Calculated properties

Ni (nickel) | DFT (LDA) | atomic volume 10.0 Å³ per atom [experiment: volume 10.94 Å³/atom (293 K, diffraction)]
L11 NiCu | DFT (LDA) (remark: doubtful) | N(E) within ~0.2 eV of E_F 0.828 states/eV per atom
tetragonal In₃P₂As (space group I-4m2, #119) | GFN1-xTB (tight binding) | VRH shear modulus G 20.54 GPa | E_Hill 55.54 GPa | c11 94.88 GPa | c12 39.29 GPa | c13 52.79 GPa | c33 82.37 GPa
trigonal ordered W₀.₂₅Mo₀.₇₅Se₀.₅Te₁.₅ (space group P3m1, #156) | rev-vdW-DF2 | atomic volume 24.1 Å³ per atom